Calculated properties

| compound | space group | system | theory | remark | result | expt. |
|---|---|---|---|---|---|---|
| MgIr2O6 | P4_2/mnm, no. 136 | - | r2SCAN | - | lattice constant a 4.532 angstrom; lattice constant c 9.318 angstrom; mass per unit volume 8.760 g/cm3; mean NN distance 1.949 angstrom | - |
| SrSb4O6Br2 | I4/mmm, no. 139 | biaxially strained by -0.75% in the (001) plane | HSE06+D3 | - | lattice constant a 3.752 angstrom; lattice constant c 33.02 angstrom; mass per unit volume 5.935 g/cm3; mean NN distance 2.314 angstrom; d_min(Br–first shell) 3.077 angstrom; longest Br–neighbour distance in the first coordination sphere 4.230 angstrom | - |
| MnRuIrGa | R3m, no. 160 | - | PBEsol | - | lattice constant a 4.214 angstrom; lattice constant c 10.32 angstrom; mass per unit volume 13.12 g/cm3; mean NN distance 2.572 angstrom | - |
| Cd8SeS3Te4 | Pm, no. 6 | P = 4 GPa | HSE06 | - | lattice constant a 7.469 angstrom; unit-cell edge length b 4.312 angstrom; lattice constant c 14.37 angstrom; mass per unit volume 5.776 g/cm3; mean NN distance 2.602 angstrom; d_min(S–first shell) 2.490 angstrom | - |
| C6H6In2F2O4 | P-1, no. 2 | P = 2 GPa | r2SCAN+D3(BJ) | - | lattice constant a 5.163 angstrom; unit-cell edge length b 5.188 angstrom; lattice constant c 7.634 angstrom; mass per unit volume 3.435 g/cm3; mean NN distance 1.227 angstrom; d_min(C–first shell) 1.084 angstrom | - |
| Co2Pt2NiAl | C2/m, no. 12 | uniaxial strain ∥ [001]: -3% | PBEsol | - | lattice constant a 8.221 angstrom; unit-cell edge length b 3.751 angstrom; lattice constant c 5.059 angstrom; mass per unit volume 13.35 g/cm3; mean NN distance 2.522 angstrom; d_min(Al–first shell) 2.529 angstrom | - |
| C18H16S2 | P2_1/c, no. 14 | - | r2SCAN+D3(BJ) | - | lattice constant a 12.10 angstrom; unit-cell edge length b 7.872 angstrom; lattice constant c 7.786 angstrom; mass per unit volume 1.399 g/cm3; mean NN distance 1.191 angstrom; conventional unit-cell parameter β 108.4 degrees | - |
| ordered NbMo2.5W2.5 | P2/c, no. 13 | - | r2SCAN | - | lattice constant a 6.353 angstrom; unit-cell edge length b 6.366 angstrom; lattice constant c 10.07 angstrom; mass per unit volume 13.63 g/cm3; mean NN distance 2.732 angstrom; conventional unit-cell parameter β 108.5 degrees | - |
| InS | I4/mmm | at 1 GPa | HSE06 | - | lattice constant a 3.961 angstrom; lattice constant c 11.17 angstrom; mass per unit volume 5.568 g/cm3; mean NN distance 2.503 angstrom; d_min(S–first shell) 2.503 angstrom; longest S–neighbour distance in the first coordination sphere 2.818 angstrom | InS (Pnnm) at ambient pressure: density 5.18 g/cm³ |
| BaPtSi3 | I4mm, no. 107 | - | r2SCAN | - | lattice constant a 4.421 angstrom; lattice constant c 10.09 angstrom; mass per unit volume 7.017 g/cm3; mean NN distance 2.651 angstrom; d_min(Pt–first shell) 2.458 angstrom; longest Pt–neighbour distance in the first coordination sphere 2.577 angstrom | a = 4.408, c = 10.017 Å (single crystal, single-crystal X-ray diffraction) |
| ordered MnSi0.5Ge0.5 | P2_1, no. 4 | biaxially strained by +1.6% in the (001) plane | PBEsol | - | lattice constant a 4.628 angstrom; unit-cell edge length b 4.627 angstrom; lattice constant c 4.515 angstrom; mass per unit volume 7.234 g/cm3; mean NN distance 2.318 angstrom; d_min(Ge–first shell) 2.345 angstrom | - |
| HfSe3 | Cmcm, no. 63 | - | HSE06+D3 | - | lattice constant a 5.365 angstrom; unit-cell edge length b 19.33 angstrom; lattice constant c 3.710 angstrom; mass per unit volume 7.172 g/cm3; mean NN distance 2.520 angstrom; d_min(Hf–first shell) 2.696 angstrom | - |
| Ti3Si5C8 | P3m1, no. 156 | - | HSE06 | - | lattice constant a 3.161 angstrom; lattice constant c 20.82 angstrom; mass per unit volume 3.504 g/cm3; mean NN distance 1.908 angstrom; d_min(Si–first shell) 1.862 angstrom; longest Si–neighbour distance in the first coordination sphere 1.921 angstrom | - |
| ReMoVSe5Te | Cm, no. 8 | - | HSE06+D3 | - | lattice constant a 16.41 angstrom; unit-cell edge length b 3.276 angstrom; lattice constant c 7.719 angstrom; mass per unit volume 7.582 g/cm3; mean NN distance 2.488 angstrom; conventional unit-cell parameter β 115.4 degrees | - |
| IF5 | Cmc2_1, no. 36 | P = 4 GPa | HSE06+D3 | - | lattice constant a 6.211 angstrom; unit-cell edge length b 6.589 angstrom; lattice constant c 8.174 angstrom; mass per unit volume 4.406 g/cm3; mean NN distance 1.861 angstrom; d_min(I–first shell) 1.813 angstrom | IF5 (C2/c) at ambient pressure: density 3.678 g/cm³ (273.15 K) |
| Ru4Cu3Ag2 | Imm2, no. 44 | P = 8 GPa | r2SCAN | - | lattice constant a 3.819 angstrom; unit-cell edge length b 7.969 angstrom; lattice constant c 7.828 angstrom; mass per unit volume 11.30 g/cm3; mean NN distance 2.560 angstrom; d_min(Ag–first shell) 2.532 angstrom | - |
| Ba2DyBiO6 | Fm-3m, no. 225 | P = 2 GPa | PBEsol | - | lattice constant a 8.543 angstrom; mass per unit volume 7.907 g/cm3; mean NN distance 2.300 angstrom; d_min(Ba–first shell) 3.020 angstrom; longest Ba–neighbour distance in the first coordination sphere 3.020 angstrom; volumetric change -1.545 % | Ba2DyBiO6 (Fm-3m) at ambient pressure: a = 8.583 Å (diffraction) |
| AgCu2Al4 | R-3m, no. 166 | P = 2 GPa | r2SCAN | - | lattice constant a 2.770 angstrom; lattice constant c 45.87 angstrom; mass per unit volume 5.606 g/cm3; mean NN distance 2.630 angstrom; d_min(Ag–first shell) 2.727 angstrom; longest Ag–neighbour distance in the first coordination sphere 2.770 angstrom | - |
| Ag2MgSiO4 | I-4, no. 82 | P = 4 GPa | HSE06 | - | lattice constant a 4.926 angstrom; lattice constant c 8.323 angstrom; mass per unit volume 5.461 g/cm3; mean NN distance 1.849 angstrom; d_min(Mg–first shell) 1.925 angstrom; longest Mg–neighbour distance in the first coordination sphere 1.925 angstrom | - |
| SnSiO4 | P312 | -1.5% biaxial strain in the (0001) plane | r2SCAN | - | lattice constant a 5.220 angstrom; lattice constant c 19.36 angstrom; mass per unit volume 3.065 g/cm3; strain perpendicular to the (0001) plane 0.970 % | - |
| DyAgCu3Au | R3m, no. 160 | - | PBEsol | - | lattice constant a 5.070 angstrom; lattice constant c 12.68 angstrom; mass per unit volume 11.62 g/cm3; mean NN distance 2.672 angstrom | - |
| Co2AuCu2In | P3m1 | - | PBEsol | - | lattice constant a 4.206 angstrom; lattice constant c 5.235 angstrom; mass per unit volume 11.53 g/cm3; mean NN distance 2.547 angstrom; d_min(Co–first shell) 2.539 angstrom; longest Co–neighbour distance in the first coordination sphere 2.970 angstrom | - |
| β-acetonitrile (C2H3N) | Cmc21 | at 3 GPa | HSE06+D3 | - | lattice constant a 5.577 angstrom; unit-cell edge length b 4.949 angstrom; lattice constant c 7.322 angstrom; mass per unit volume 1.349 g/cm3; mean NN distance 1.110 angstrom; d_min(N–first shell) 1.154 angstrom | C2H3N (Cmc21): a = 6.187, b = 5.282, c = 7.887 Å (206 K, diffraction, on the paper's own axes) |
| FeCo2Pt5Ni2 | P2/m, no. 10 | - | PBEsol | - | lattice constant a 4.517 angstrom; unit-cell edge length b 2.672 angstrom; lattice constant c 10.84 angstrom; mass per unit volume 16.16 g/cm3; mean NN distance 2.596 angstrom; conventional unit-cell parameter β 95.80 degrees | - |
| Ca2Zn4AlSn3 | C222, no. 21 | - | PBEsol | doubtful: the k-mesh, or the interpolation on it, may be too coarse | lattice constant a 6.212 angstrom; lattice constant c 6.079 angstrom | - |
| tetragonal SrTiO3 | - | biaxially strained by +0.75% in the (110) plane | HSE06 | - | lattice constant a 5.518 angstrom; lattice constant c 7.858 angstrom; mass per unit volume 5.095 g/cm3; mean NN distance 2.102 angstrom; d_min(O–first shell) 1.941 angstrom; longest O–neighbour distance in the first coordination sphere 1.965 angstrom | unstrained SrTiO3 (I4/mcm): a = 5.507, c = 7.796 Å (50 K); unstrained SrTiO3 (Pm-3m): density 5.13 g/cm³ (synthetic) |
| CaPbSn2O6 | Pmm2 | - | r2SCAN | - | lattice constant a 4.044 angstrom; unit-cell edge length b 8.112 angstrom; lattice constant c 4.115 angstrom; mass per unit volume 7.143 g/cm3; mean NN distance 2.122 angstrom; d_min(O–first shell) 2.005 angstrom | - |
| SrMoS4 | I4_1/amd, no. 141 | biaxially strained by +1.5% in the (001) plane | HSE06 | - | lattice constant a 9.751 angstrom; lattice constant c 7.583 angstrom; mass per unit volume 2.873 g/cm3; mean NN distance 2.319 angstrom; d_min(Mo–first shell) 2.171 angstrom; longest Mo–neighbour distance in the first coordination sphere 2.171 angstrom | - |
| Sn2Sb2Te3S2 | Cm | - | r2SCAN | - | lattice constant a 13.70 angstrom; unit-cell edge length b 6.011 angstrom; lattice constant c 9.626 angstrom; mass per unit volume 5.381 g/cm3; mean NN distance 2.754 angstrom; conventional unit-cell parameter β 133.8 degrees | - |
| VCo7 | P-6m2, no. 187 | - | r2SCAN | doubtful | lattice constant a 4.992 angstrom; lattice constant c 4.019 angstrom; mass per unit volume 8.870 g/cm3; mean NN distance 2.462 angstrom | - |
| MnPt2 | I4_1/amd, no. 141 | - | PBEsol | - | lattice constant a 3.851 angstrom; lattice constant c 23.22 angstrom; mass per unit volume 17.17 g/cm3; mean NN distance 2.698 angstrom | - |
| Sb2RuFeO6 | Cm, no. 8 | uniaxial strain ∥ [100]: -4.5% | r2SCAN | - | lattice constant a 5.543 angstrom; unit-cell edge length b 5.768 angstrom; lattice constant c 8.209 angstrom; mass per unit volume 6.286 g/cm3; mean NN distance 1.984 angstrom; d_min(Ru–first shell) 2.007 angstrom | - |